Computed values

Compound & Space group & Theory & Result & experimental value \\
\hline
Ba$_{2}$Cu$_{2}$LaO$_{8}$Ta & No. 123 & HSE06 & Young's modulus calculated with HSE06 201 GPa; G 80 GPa; K$_{0}$ 139.3 GPa; G$_{min}$ 60.7 GPa & - \\
zirconium tin oxide (ZrSnO$_{4}$) & No. 65 & HSE06 & Young's modulus calculated with HSE06 261 GPa; G 101 GPa; K$_{0}$ 213 GPa; G$_{min}$ 40.6 GPa; amorphous-limit thermal conductivity 1.625 W/(m K) & - \\
wolframite nickel tungstate & - & HSE06 & Young's modulus calculated with HSE06 188 GPa; G 71.5 GPa; K$_{0}$ 171 GPa; G$_{min}$ 35.3 GPa & bulk modulus 137 GPa (monoclinic wolframite, powder, high-pressure synchrotron XRD) \\
Ti2Sn3O10 & Cmm2 & HSE06 & Young's modulus calculated with HSE06 281 GPa; G 108.9 GPa; K$_{HSE06}$ 224 GPa; polycrystalline Poisson's ratio 0.291 & - \\
Ca2MnWO6 & R3 & HSE06 & Young's modulus calculated with HSE06 141 GPa; G 54 GPa; K$_{HSE06}$ 118 GPa & - \\
iron antimonate & No. 109 & HSE06 & Young's modulus calculated with HSE06 274 GPa; G 106.8 GPa; K$_{HSE06}$ 210 GPa & - \\
manganese titanium oxide (Mn$_{2}$Ti$_{3}$O$_{8}$) & No. 12 & HSE06 & Young's modulus calculated with HSE06 104 GPa; G 37.5 GPa; K$_{HSE06}$ 158 GPa & - \\
magnesium zirconate & No. 161 & HSE06 & Young's modulus calculated with HSE06 232 GPa; G 92 GPa; K$_{0}$ 165 GPa; G$_{min}$ 85.5 GPa; amorphous-limit thermal conductivity 1.816 W/(m K) & - \\